formula & space group & lab value & theory & V/N [Å³ per atom] \\
\hline
KLaCu2Sb2S6 & Pmn21 & - & DFT (r2SCAN) & 23.9 \\
Hf₂PdC & #63 & - & DFT (PBEsol) & 15.1 \\
Rh & #213 & Rh (Fm-3m): volume 13.75 Å³/atom (diffraction) & DFT (r2SCAN) & 14.1 \\
Gd₂Y₃Sc₂₇O₄₈ & #148 & - & DFT (r2SCAN) & 12.4 \\
Th₂CF & #166 & - & r²SCAN+rVV10 & 18.0 \\
KPd₂Ge & #194 & - & DFT (r2SCAN) & 23.8 \\
Ba₂La₂Bi₃ & #1 & - & r²SCAN+rVV10 & 38.0 \\
ScTaN & #129 & - & HSEsol & 13.5 \\
Mg₃Mo₄N₈ & #194 & - & DFT (r2SCAN) & 10.2 \\
Ca₃La₂Si₄B₄O₂₀ & #2 & - & hybrid DFT (HSE06) & 11.3 \\
SnS & #146 & SnS (Pnma): volume 24.19 Å³/atom (diffraction) & r²SCAN+rVV10 & 25.2 \\
PdTi11O24 & C222 & - & hybrid DFT (HSE06) & 11.3 \\
LaScNi4 & F-43m & - & DFT (r2SCAN) & 14.9 \\
K₇SrAl₈O₁₅N & #2 & - & DFT (r2SCAN) & 14.2 \\
H₂TeO₄ & #14 & - & r²SCAN+D4 & 9.3 \\
V2O5 & P212121 & V2O5 (Pmmn): volume 12.65 Å³/atom (diffraction) & r²SCAN+U & 14.6 \\